First-principles data

ordered Ta$_{0.5}$Nb$_{0.5}$N (space group Imm2) by r2SCAN+rVV10 → average electron effective mass 0.47 mₑ
Ag2PdF4 (space group P21/c) by hybrid DFT (HSE06) (remark: doubtful) → direction-averaged hole mass m$_{h}$ (harmonic mean) 1.833 mₑ
BaScSi (space group P4/nmm), (100) surface, 11.9 Å film by DFT (LDA) → E$_{vac}$ − E$_{F}$ 3.04 eV
Ca$_{4}$Rh$_{3}$H$_{12}$ (space group Im$\bar{3}$m), O$_{\mathrm{H}}$ (1-fold site), sublattice concentration 1/24 by hybrid DFT (HSE06) → electronic density of states near the Fermi level (within about 0.4 eV) 0.076 states/eV per atom
chalcopyrite ZnSnSb$_{2}$ by hybrid DFT (HSE06) → theoretical largest E$_{g}$ near the Fermi energy 0.459 eV, theoretical highest occupied to lowest unoccupied eigenvalue gap 0.459 eV; vs expt.: band gap 0.4 eV (chalcopyrite, 298 K)
ordered In$_{0.4}$Al$_{0.6}$N (space group C2), (100) facet, film thickness 3.6 Å by N12 → theoretical band gap 0.66 eV
ZrSiO4 (space group I41/amd), Be substituting for Si, 1 in 8 by hybrid DFT (HSE06) → theoretical largest E$_{g}$ near the Fermi energy 4.736 eV, net magnetic moment of the simulation cell (spin only) 2 Bohr magnetons, largest atomic spin magnetic moment 0.382 Bohr magnetons; vs expt.: undoped ZrSiO4 (I41/amd): band gap 7.1 eV (estimate from synchrotron-excited luminescence spectra)
PbO (space group I4/m), Cu$_{\mathrm{Pb}}$, sublattice concentration 1/12 by rVV10 → ΔE$_{sub}$ 1.51 eV
HfNbS$_{2}$Te$_{2}$ (space group P2/m), isolated sheet, 1-layer-thick film by DFT (PBEsol) → electronic density of states near the Fermi level (within about 0.2 eV) 0.603 states/eV per atom
ScNbGe (space group P4/nmm), (001) surface, 14.8 Å film by AM05 → E$_{vac}$ − E$_{F}$ 2.13 eV
Ti$_{2}$VCN$_{2}$ (space group I4mm), B$_{\mathrm{C}}$, sublattice concentration 1/5 by r2SCAN+rVV10 → electronic density of states near the Fermi level (within about 0.4 eV) 0.458 states/eV per atom
BaSrPtZn (space group R3m), (11$\bar{2}$0) facet, film thickness 4.4 Å by hybrid DFT (HSE06) (remark: doubtful: it includes the strain energy of another functional's geometry) → E$_{surf}$ 0.45 J/m^2